First-principles data

crystal, symmetry, case, measured, method, remark, result
Mo3Mg2O8, "P63mc, no. 186", "Va(O)^{0} center (next to 2 Mg and 2 Mo), 26-atom cell", -, GGA-PBEsol, -, mean outward shift of the defect site's first shell of neighbours -0.034 Å; largest shift of a host atom 0.205 Å
TiVGe4, F222, -, -, SevenNet-0 (machine-learned potential), -, energy of formation -0.33 eV per atom
BiSbSe3, "R3m, no. 160", "two-dimensional structure, 2 layers", -, PBE+D3(BJ), doubtful, electron affinity 4.97 eV
rock-salt TiC, Fm-3m, -, -, AM05, -, density of states within about 0.4 eV of the Fermi level 0.156 states/eV per atom
MoTa, "Cmmm, no. 65", -, -, GGA-PBEsol, -, density of states within about 0.2 eV of the Fermi level 0.729 states/eV per atom; mean Fermi velocity 6.433 10⁵ m/s
SnO2, "P3121, no. 152", "(0001) surface, 8.3 Å film", -, GGA-PBEsol, -, mean distance to the nearest neighbour 1.951 Å; distance between the film's outermost nuclei 6.094 Å; shortest distance between two atoms 1.916 Å
ZrN, "P63/mmc, no. 194", "(10-10) surface, 11.1 Å film", -, revPBE, -, density of states within about 0.2 eV of the Fermi level 0.402 states/eV per atom
Ge4SeS3, -, sheet, -, HSE, -, ionization potential 5.14 eV
CuMgO2, "P21/m, no. 11", "Ga(Cu) center (site 2 of 2), 1 in 8", -, r²SCAN, -, lattice constant a 7.432 Å; lattice constant b 2.872 Å; lattice constant c 7.496 Å; mean distance from the doped site to its 4 nearest neighbours 1.941 Å; change in volume per atom 0.595 %
rutile GeO2, P42/mnm, "(110) surface, 15.7 Å film", "bulk GeO2 (rutile, P42/mnm): band gap 4.68 eV (10 K, optical absorption)", revPBE+D3(BJ), -, computed smallest direct gap 1.533 eV
spinel CdGa2O4, Fd-3m, -, -, MACE-MPA-0+D3(BJ) (machine-learned potential), -, bulk modulus 158 GPa
Al4SbAs2P, "P-42m, no. 111", -, -, PBEsol+D3(BJ), doubtful: it includes the strain energy of another functional's geometry, energy of mixing from Al4Sb3P and Al4As3P in the P-43m structure 21.65 meV/atom
Fe, -, "slab model of the (0001) surface, about 10 Å thick, with Ni for the outermost Fe", -, r²SCAN, -, net moment 1.91 μB per atom
ScInN2, "P4/mmm, no. 123", "Pb(Sc) center, 1 in 8", -, PET-OMAD-S (machine-learned potential), -, substitution energy 6.24 eV
Ge6Si, "P-1, no. 2", "Bi(Ge) center (site 1 of 6), 1 in 24", -, GGA-PBEsol, doubtful: it includes the strain energy of another functional's geometry, substitution energy 1.13 eV
LaNbO4, I41/a, "(001) surface, 11.7 Å film", -, PET-OMAD-S (machine-learned potential), -, surface energy 0.37 J/m²
GeSi9C2, "Cm, no. 8", -, -, r²SCAN+SOC, -, density of states within about 0.4 eV of the Fermi level 0.087 states/eV per atom
Al3P2As, "P3m1, no. 156", "(11-20) surface, 7.8 Å film", -, LDA, -, computed band gap 1.18 eV
CaF2, "I4/mmm, no. 139", "F(i)^{0} center, under +1.5% of biaxial strain in the (001) plane, 24-atom cell", -, GGA-PBEsol, -, net spin moment of the cell 1 μB; largest spin moment on one atom 0.424 μB
Ga3Al3As5Sb, P3m1, "Si substituting for Ga (next to 1 As and 3 Sb), 16.7% Si", -, r²SCAN, -, lattice constant a 4.073 Å; lattice constant c 19.86 Å; mean distance from the doped site to its 4 nearest neighbours 2.512 Å; change in volume per atom -0.011 %
SiO2, "I-4, no. 82", "(110) surface, 6.3 Å film", SiO2 (phase not stated): mean surface energy 0.307 J/m² (silica), PBE+D3, doubtful: it includes the strain energy of another functional's geometry, surface energy 1.70 J/m²
AlInN2, "P3m1, no. 156", -, "Al0.5In0.5N (alloy, wurtzite, P63mc): optical gap 2.56 eV (film, sputtered on sapphire, degenerate n-type 10^20-10^21 cm-3, Burstein-Moss shifted)", GGA-PBE, -, computed smallest direct gap 1.043 eV
BiSrO2I, "Cmcm, no. 63", "(100) surface, 11.7 Å film", -, HSEsol, -, electron affinity 4.25 eV
Hf2SrBaO6, "Cmmm, no. 65", "Sr(i)^{0} center, 30-atom cell", -, r²SCAN+D3(BJ)-ATM, doubtful, net spin moment of the cell 0.222 μB; largest spin moment on one atom 0.035 μB
4H-Ag, P63/mmc, "(0001) surface, 7.0 Å film", Ag (Fm-3m): mean surface energy 1.13 J/m² (solid-vapor interface), EAM (force field), -, surface energy 0.85 J/m²
W2Nb, "Fmmm, no. 69", -, -, PET-OMat-S (machine-learned potential), -, energy of formation -0.04 eV per atom
Al5GaAs6, "Pmm2, no. 25", -, -, LAK, doubtful: it includes the strain energy of another functional's geometry, energy of formation -0.56 eV per atom
TiGe2, "Immm, no. 71", "(010) surface, 5.3 Å film", -, r²SCAN, doubtful: it includes the strain energy of another functional's geometry, surface energy 1.44 J/m²
Sn2Ag, "I4/mmm, no. 139", "(110) surface, 6.8 Å film", -, GGA-PBEsol, -, work function 4.37 eV
α-SnSe, "Pnma, no. 62", "two-dimensional structure, 4 layers", "SnSe (orthorhombic (GeS-type, Pnma)): electron affinity 4.03 eV ((100) face, photoemission plus optical absorption)", rev-vdW-DF2, -, electron affinity 3.86 eV
Mg2YbSb2, "P-3m1, no. 164", "(0001) surface, 22.2 Å film", -, HSE03, 4f levels left out, electron affinity 2.66 eV
Ga2In3As5, "Cm, no. 8", "Ga(In)^{0} center (site 2 of 3), 30-atom cell", -, HSE, -, computed widest gap near the Fermi level 0.411 eV; computed gap between filled and empty levels 0.411 eV